Computed values

We ran GGA-PBE on ZnSe [P63mc] (on the lattice of ZnS) and found that its isotropic shear modulus μ (Hill approximation) is 22.37 GPa, its polycrystalline Young's modulus (Hill) is 62.79 GPa, its C11 is 138.3 GPa, its C12 is 99.02 GPa and its C13 is 83.21 GPa. Experimentally, unstrained ZnSe (F-43m) has a shear modulus of 29.1 GPa and a Young's modulus of 70.97 GPa.
When cubic WO$_3$ (tungsten trioxide) [No. 221] is calculated with PET-OMat-S (machine-learned potential), the isotropic shear modulus μ (Hill approximation) is 125.2 GPa, the polycrystalline Young's modulus (Hill) is 315.7 GPa, the ν$_{VRH}$ is 0.261, the longitudinal sound velocity v$_l$ (polycrystalline) is 7.591 km/s, the transverse sound velocity v$_t$ of the polycrystalline aggregate is 4.321 km/s and the Θ$_D$ (elastic) is 588.4 K. Experiment gives WO3 (phase not stated) a Debye temperature of 380 K (1 to 55 K, calorimetric, heat capacity).